With r2SCAN+rVV10 with independent particles and r2SCAN+rVV10's gap, at long wavelengths, we obtain for GaTeI (space group No. 58) (gap: own, wavelength: 589, thickness: 500) a long-wavelength refractive index (IPA) of 2.73 and a static birefringence Δn (IPA) of 0.224.
Calculations on Ba4ZnSn2WO12 (space group No. 123) with r2SCAN yield a net spin moment of 0.00 μ_B/atom.
With r2SCAN, we obtain for NaCuSe (space group No. 129) an average volume per atom of 18.7 Å^3/atom. In experiments on it, the volume is 19.11 Å³/atom (diffraction).
With r2SCAN, we obtain for Li3MgZrN3 (space group R3m) a static k value of 31.5.
With PET-OMat, we obtain for BaEuS6 (space group No. 81) a (∂P/∂T)_V at 300 K (MLIP) of 3.25 MPa/K.
Calculations on Sr2AlVO6 (space group No. 225) with r2SCAN yield a r2SCAN high-frequency relative permittivity of 5.55.
With r2SCAN+rVV10, we obtain for Bi2ZrS5 (space group No. 12) a theoretical density of 5.12 g/cm³ and a cohesive energy E_c of 4.19 eV/atom.
Calculations on Ti2Tl2C (space group No. 164) with r2SCAN yield a heat of formation of -0.40 eV/atom.
Calculations on K5AuP2 (space group No. 194) with r2SCAN+rVV10 yield a static k value of 11.4.
With PBEsol, we obtain for BaCu2Si (space group No. 166) a heat of formation of -0.28 eV/atom.
With r2SCAN+rVV10, we obtain for HoCuSb2 (space group No. 129) a signed spin polarisation of the current (majority +, minority −) of 0.0 %, a root mean square Fermi velocity of 9.10 10⁵ m/s, a lowest intraband plasma frequency over all polarization directions of 2.71 eV, a product of bulk resistivity and electron mean free path of 18.6 10⁻¹⁶ Ω m², a resistivity × electron MFP, best axis of 14.3 10⁻¹⁶ Ω m² and a ρλ figure of merit along the least favorable axis of 45.7 10⁻¹⁶ Ω m².
Calculations on Sr2Pb3 (space group No. 127) with r2SCAN, from the optical spectrum yield an intraband plasma energy ħω_p of 3.90 eV.
Calculations on LaRh6Ge4 (space group No. 187) with r2SCAN yield an ω_max(Γ) without LO-TO splitting of 249 cm-1, a min. optical phonon freq. of 93 cm-1 and a vibrational frequency of lanthanum moving in phase with its own copies of 111 cm-1.
With PBEsol, we obtain for BaPt (space group No. 194) an average volume per atom of 29.2 Å^3/atom. Measurements on BaPt (P63/mmc) find a volume of 30.01 Å³/atom (293 K, diffraction).
Calculations on C40 NbSi2 (space group P6222) with r2SCAN+rVV10 yield a solar absorptivity of a planar surface of 50 %, a Q_LSP (−ε′/ε″) at 1550 nm of 0.00, a power reflection coefficient at 1550 nm of 43 % and a difference in reflectivity between polarization directions at a wavelength of 1550 nm of 8 points.
Calculations on Ni2SbTe2 (space group P63/mmc) with r2SCAN yield an average volume per atom of 21.7 Å^3/atom. Measurements on it find a volume of 20.75 Å³/atom (diffraction).
Calculations on Cd2B5O9At·H2O (space group No. 1) (wavelength: 1064) with at 1064 nm, r2SCAN carried to HSE06's gap by Miller's rule yield a maximum phase-matched d_eff at 1064 nm of 2.32 pm/V, a squared phase-matched non-linear coefficient over refractive index cubed at 1064 nm of 0.84 pm²/V², a d_powder(1064 nm) of 3.02 pm/V and a maximum second-order NLO coefficient d with the second harmonic co-polarized with the 1064 nm pump of 5.17 pm/V.
Calculations on Cs4CuAgP2 (space group C2/m) (temperature: 300) with r2SCAN yield a four-phonon scattering rate of heat-carrying phonons normalized to their total rate at 300 K (Boltzmann equation, r2SCAN functional) of 16 % and a mean free path above which phonons carry half of the heat at 300 K (Boltzmann transport, r²SCAN) of 6.1 nm.
Calculations on KLiZnTe2 (space group No. 119) with r2SCAN yield a heat of formation of -1.01 eV/atom.
Calculations on CaBrCl (space group No. 29) with r2SCAN, at 0 K, by one route yield a P_sp of 22.3 μC cm⁻².
With r2SCAN+rVV10, we obtain for SbAs3S6 (space group No. 7) a heat of formation of -0.19 eV/atom.
With r2SCAN+rVV10, we obtain for ReO2F2 (space group No. 123) an average volume per atom of 18.1 Å^3/atom.
With r2SCAN, we obtain for Pb3BiCuSnTe6 (space group No. 173) a computed electronic band gap of 0.57 eV.
Calculations on BaScInBr6 (space group No. 4) with r2SCAN yield a r2SCAN high-frequency relative permittivity of 4.01.
Calculations on BeRh2O4 (space group No. 227) with r2SCAN yield a heat of formation of -1.36 eV/atom.
Calculations on BaSrNI (space group R-3m) with r2SCAN+rVV10 yield a computed E_P at the smallest direct gap of 0.03 eV.
Calculations on stannite-type Cu2MgSnSe4 with r2SCAN+rVV10 yield an average volume per atom of 23.7 Å^3/atom.
With r2SCAN, we obtain for cubic FeS2 a heat of formation of -0.51 eV/atom. When it is measured, the formation enthalpy is -178.2 kJ/mol, or -0.6156 eV/atom (pyrite, 298 K).
Calculations on Na3BO3 (space group No. 36) with PBEsol yield a static k value of 8.0.
With r2SCAN, we obtain for OsSeS (space group No. 198) a net spin moment of 0.00 μ_B/atom.
With r2SCAN, static, by perturbation theory, we obtain for K2ThF6 (space group P-62m) a powder-averaged static SHG coefficient of 0.30 pm/V and a maximum static SHG coefficient for parallel polarizations of 0.43 pm/V.
With DD-RSH-CAM with spin-orbit coupling, we obtain for RbHS (space group No. 11) a computed electronic band gap of 6.14 eV.